Calculated properties

When the (11-20) surface of Sn2CGe (R3m) (7.7 Å film) is calculated with LDA, the electron affinity (EA) is 4.3 eV.

When a 2D sheet of TiSSe (P3m1, #156) (3L) is calculated with PBE+D3(BJ), the average nearest-neighbor distance ⟨dNN⟩ is 2.451 angstrom, the thickness d from the bottommost to the topmost atom is 14.55 angstrom and the mean interlayer d-spacing is 5.776 angstrom.

When LiCo3Fe3Ge4 (R3m, #160) is calculated with WC (remark: doubtful: it includes the strain energy of another functional's geometry), the formation enthalpy is -0.2 eV per atom.

Measurements on the (110) surface of Ni (Fm-3m) find a work function of 4.55 eV ((110) face). When the (110) surface plane of γ-Ni (film thickness 11.0 Å) is calculated with LDA, the workfunction is 4.4 eV.